Calculated properties

CsCl-type ZnTm was studied in LDA, where its theoretical band gap equals 0.0 eV.
pyrochlore Ti2La2O7 [Fd-3m] (+1.5% axial strain along [110] at fixed cross-section) was studied in r2SCAN, where its mean distance to the nearest neighbour equals 2.071 Å, its shortest distance from Ti to its first shell of neighbours equals 1.992 Å and its longest distance from Ti to its first shell of neighbours equals 2.019 Å.
Within HSEsol, VO2 [I4/m] is found to have a net moment of 0.3 μB/atom.
CoPt2Ni [Pmmm] was studied in PBE, where its volume equals 13 Å³/atom.
MgZrRuIn [F-43m] was studied in PBEsol, where its density of states within about 0.2 eV of the Fermi level equals 0.692 states/eV per atom and its mean Fermi velocity equals 3.846 10⁵ m/s.
Within PBEsol, SnGe2O6 [C2] ((010)-plane biaxial strain: -2%) (remark: doubtful) is found to have a mean distance to the nearest neighbour of 1.787 Å and a shortest distance from O to its first shell of neighbours of 1.759 Å.
wurtzite InSb [P63mc] (+2% biaxial strain in the (10-10) plane) was studied in PBE, where its theoretical band gap equals 0.0 eV. Measurements on unstrained InSb (zinc blende, F-43m) find a band gap of 0.24 eV.
FeRhAsBi [P3m1] was studied in PET-OMat-S (machine-learned potential) (remark: not the ground state; without LO-TO splitting), where its top optical phonon equals 231 cm-1.
ordered Zr0.125Ti0.875N [P2/m] ([001] axis strained uniaxially by +3.6%) was studied in GFN1-xTB (tight binding), where its energy relative to the unstrained cell equals 11.16 meV/atom and its uniaxial stress, positive in tension equals 9.820 GPa.
Within PBE+U, Li3V3NbO8 [R-3m] (remark: not the ground state) is found to have a largest spin moment on one atom of 2.015 μB.
Within r2SCAN, CdZnSi2O6 [R3] (+1.5% biaxial strain in the (0001) plane) is found to have an energy relative to the unstrained cell of 6.517 meV/atom and a mean in-plane stress, positive in tension of 7.297 GPa.
Within rev-vdW-DF2, SrBrI [P3m1] is found to have a bulk modulus of 13 GPa.
Within PBEsol, Li4GeCO6 [C2] (4 GPa) is found to have a theoretical smallest direct gap of 4.475 eV.
Within GLLB-SC, ZrO2 [P4_2/nmc] (remark: doubtful) is found to have a hole mass (harmonic mean over directions) of 2.168 m_e.
Within HSE06@PBE, Sr2Ca2Bi2O [Imm2] is found to have a theoretical smallest direct gap of 1.694 eV.
Hg3Sb2 [Pn-3m] was studied in r2SCAN, where its volume equals 32 Å³/atom.
Within PBEsol, LaTaO4 [Cmmm] is found to have a theoretical smallest direct gap of 2.733 eV.
Within PBEsol, AlGa2PSb2 [P3m1] is found to have an energy of formation of -0.1 eV/atom.
AlGa2P3 [P3m1] ([0001] axis strained uniaxially by +1%) was studied in PBEsol, where its mean transverse strain equals -0.193 %.
Ba2SrSO6 [Fm-3m] was studied in WC, where its hole mass (harmonic mean over directions) equals 1.952 m_e.
Within LDA, rock-salt PbTe ((111)-plane biaxial strain: +1.6%) is found to have a lattice constant a of 6.421 Å, a density of 8.406 g/cm³, a mean distance to the nearest neighbour of 3.211 Å, a shortest distance from Te to its first shell of neighbours of 3.211 Å, a longest distance from Te to its first shell of neighbours of 3.211 Å and a strain normal to the (111) plane of -1.756 %. As measured, unstrained PbTe (altaite, Fm-3m) has a density of 8.2 g/cm³. As measured, unstrained PbTe (rocksalt, Fm-3m) has a = 6.462 Å (300 K).
MnCr4O10 [C2/m] was studied in PBE+U, where its energy of formation equals -1.9 eV/atom.
NaCl was studied in PBEsol (remark: without LO-TO splitting), where its top optical phonon equals 171 cm-1. When NaCl (Fm-3m) is measured, the highest zone-centre phonon is 164 cm⁻¹ (film, far-infrared transmission).
VHfTaSe6 [P3m1] (-1.5% biaxial strain in the (0001) plane) was studied in PBE+D3(BJ), where its strain normal to the (0001) plane equals 0.871 %.
Ta5Zr2HfSi4 [Cmm2] was studied in PBEsol, where its energy of formation equals -0.7 eV/atom.
Within r2SCAN, CdSnO2 [P4mm] (3 GPa) (remark: doubtful: the average over energy may be far from the value at the Fermi level itself, and can even change the other way) is found to have a density of states within about 0.4 eV of the Fermi level of 0.290 states/eV per atom.
gamma-P3N5 was studied in PBE, where its theoretical smallest direct gap equals 3.075 eV.
NaLiGa2Se4 [C2221] was studied in B3LYP, where its theoretical smallest direct gap equals 3.207 eV.
Ba2PCl [R-3m] ([1-100] axis strained uniaxially by +4.5%) was studied in LDA (remark: doubtful), where its static permittivity equals 18.
Within PBEsol, Hf5CN4 [R-3m] ((0001)-plane biaxial strain: -3.6%) is found to have a lattice constant a of 3.086 Å, a lattice constant c of 40.28 Å, a density of 14.41 g/cm³, a mean distance to the nearest neighbour of 2.221 Å, a shortest distance from C to its first shell of neighbours of 2.223 Å and a longest distance from C to its first shell of neighbours of 2.223 Å.
Within PBE, Ta2SiGe [Pmm2] (+1% uniaxial strain along [010]) is found to have a volume of 17 Å³/atom.
Within PBE+D3(BJ), ordered NbS0.5Se1.5 [P-3m1] (remark: doubtful) is found to have a density of states within about 0.4 eV of the Fermi level of 0.700 states/eV per atom.